1. Ga2SeTe2 (Cm): hybrid DFT (HSE06) theoretical maximum bandgap in the neighbourhood of the Fermi energy 0.594 eV, theoretical HOMO-LUMO energy gap ΔEHL 0.594 eV [measured: Ga2SeTe2 (defect zincblende, vacancies without long-range order, F-43m): band gap 1.27 eV (optical transmission and reflectance)]
2. ordered In₀.₁₂₅Ga₀.₃₇₅Al₀.₅As (C2), neutral Ga-on-Al antisite defect (site 3 of 3), 32-atom cell: CAM-B3LYP theoretical maximum bandgap in the neighbourhood of the Fermi energy 4.095 eV, theoretical HOMO-LUMO energy gap ΔEHL 4.095 eV
3. ordered In₀.₇₅Ga₀.₂₅S (P2/m), Te on the S site (site 1 of 4), 1 in 16: DD-RSH-CAM theoretical maximum bandgap in the neighbourhood of the Fermi energy 2.171 eV, theoretical HOMO-LUMO energy gap ΔEHL 2.171 eV
4. SnSb₂Te₄ (R-3m): r2SCANh theoretical maximum bandgap in the neighbourhood of the Fermi energy 0.614 eV, theoretical HOMO-LUMO energy gap ΔEHL 0.614 eV
5. Zn₇Se₅Te₂ (R3m), neutral Li interstitial, 42-atom cell: hybrid DFT (HSE06) theoretical maximum bandgap in the neighbourhood of the Fermi energy 1.131 eV, theoretical HOMO-LUMO energy gap ΔEHL 0.000 eV
6. H₄CuBO₄Cl (P4/n), Ge on the B site, 1 in 4: B1WC theoretical maximum bandgap in the neighbourhood of the Fermi energy 1.909 eV, theoretical HOMO-LUMO energy gap ΔEHL 0.000 eV, net spin magnetisation per cell 3 μ_B, maximum site-projected spin moment 0.585 μ_B
7. AlIn₅P₆ (C2): DD-RSH-CAM theoretical maximum bandgap in the neighbourhood of the Fermi energy 1.747 eV, theoretical HOMO-LUMO energy gap ΔEHL 1.747 eV
8. Zn₃CdMg₂S₆ (Cm), neutral Zn vacancy (site 1 of 3), 48-atom cell: hybrid DFT (HSE06) theoretical maximum bandgap in the neighbourhood of the Fermi energy 2.772 eV, net spin magnetisation per cell 2 μ_B, maximum site-projected spin moment 0.314 μ_B
9. KTlPb2Br6 (R3): hybrid DFT (HSE06) theoretical maximum bandgap in the neighbourhood of the Fermi energy 3.214 eV, theoretical HOMO-LUMO energy gap ΔEHL 3.214 eV
10. Ta₂Bi₄O₁₁ (P-1): hybrid DFT (HSE06) theoretical maximum bandgap in the neighbourhood of the Fermi energy 4.115 eV, theoretical HOMO-LUMO energy gap ΔEHL 4.115 eV
11. demicheleite-(I) (BiSI) (Pnma), neutral Bi vacancy, 24-atom cell: HSE06@PBE theoretical maximum bandgap in the neighbourhood of the Fermi energy 0.958 eV, theoretical HOMO-LUMO energy gap ΔEHL 0.499 eV, net spin magnetisation per cell 1 μ_B, maximum site-projected spin moment 0.120 μ_B [measured: undoped BiSI (Pnma): band gap 1.63 eV (band-edge photoluminescence peak at room temperature)]
12. TiCaN₂ (Pmmn), Si on the N site (6-fold site), 1 in 16: hybrid DFT (HSE06) (remark: doubtful: a hybrid seldom loses a moment, so this one has probably kept a false state from its start) theoretical maximum bandgap in the neighbourhood of the Fermi energy 0.370 eV, theoretical HOMO-LUMO energy gap ΔEHL 0.000 eV, net spin magnetisation per cell 0.000 μ_B, maximum site-projected spin moment 0.001 μ_B
13. AlGaScN₃ (P6₃mc), neutral Sc-on-Ga antisite defect, 36-atom cell: hybrid DFT (HSE06) theoretical maximum bandgap in the neighbourhood of the Fermi energy 4.344 eV, theoretical HOMO-LUMO energy gap ΔEHL 4.344 eV
14. ZnBe₃Te₄ (P-43m), S on the Te site, 1 in 32: r2SCAN0 theoretical maximum bandgap in the neighbourhood of the Fermi energy 3.554 eV, theoretical HOMO-LUMO energy gap ΔEHL 3.554 eV
15. ordered NaBr₀.₂₅I₀.₇₅ (Pm-3m): LAK theoretical maximum bandgap in the neighbourhood of the Fermi energy 4.632 eV, theoretical HOMO-LUMO energy gap ΔEHL 4.632 eV
16. LaPO4 (P21/c), F substituting for O (site 2 of 4), 1 in 16: hybrid DFT (HSE06) theoretical maximum bandgap in the neighbourhood of the Fermi energy 5.546 eV, theoretical HOMO-LUMO energy gap ΔEHL 1.583 eV, net spin magnetisation per cell 1 μ_B, maximum site-projected spin moment 0.217 μ_B [measured: undoped LaPO4 (P21/c): band gap 8.7 eV]
17. Ag₂B₂MnO₆ (R-3), Ge on the B site, 1 in 8: DD-RSH-CAM theoretical maximum bandgap in the neighbourhood of the Fermi energy 2.836 eV, theoretical HOMO-LUMO energy gap ΔEHL 2.836 eV, net spin magnetisation per cell 13 μ_B, maximum site-projected spin moment 3.915 μ_B
18. InMoMg₂O₆ (R3), Be on the Mg site (site 1 of 2), 1 in 8: PBE0-1/3 (remark: doubtful: the run may have ended in a false, metastable or unconverged electronic or spin state) theoretical maximum bandgap in the neighbourhood of the Fermi energy 1.978 eV, theoretical HOMO-LUMO energy gap ΔEHL 0.000 eV
19. Al₆P₂As₃Sb (Pmm2), neutral P vacancy (site 2 of 2), 24-atom cell: DFT (r2SCAN) theoretical maximum bandgap in the neighbourhood of the Fermi energy 0.247 eV, theoretical HOMO-LUMO energy gap ΔEHL 0.000 eV
20. AlLiO₂ (I4₁/amd): hybrid DFT (HSE06) theoretical maximum bandgap in the neighbourhood of the Fermi energy 8.124 eV, theoretical HOMO-LUMO energy gap ΔEHL 8.124 eV
21. Zr₃S₂Se₄, neutral Se vacancy (site 2 of 2) in a sheet, 27-atom cell: hybrid DFT (HSE06) theoretical maximum bandgap in the neighbourhood of the Fermi energy 1.528 eV
22. ordered InP₀.₅Sb₀.₅ (P1): r2SCAN50 theoretical maximum bandgap in the neighbourhood of the Fermi energy 2.792 eV, theoretical HOMO-LUMO energy gap ΔEHL 2.792 eV
23. stannite ZnCu₂SiTe₄ (I-42m), Hg on the Zn site, 1 in 4: hybrid DFT (HSE06) theoretical maximum bandgap in the neighbourhood of the Fermi energy 0.897 eV, theoretical HOMO-LUMO energy gap ΔEHL 0.897 eV [measured: undoped ZnCu2SiTe4 (tetragonal, I-42m): band gap 1.47 eV]
24. TaBiBa₂O₆ (R-3), Ir on the Bi site, 1 in 4: HISS theoretical maximum bandgap in the neighbourhood of the Fermi energy 3.483 eV, theoretical HOMO-LUMO energy gap ΔEHL 3.483 eV [measured: TaBiBa2O6 (R-3): band gap 3.2 eV (film, 40 nm, optical absorption)]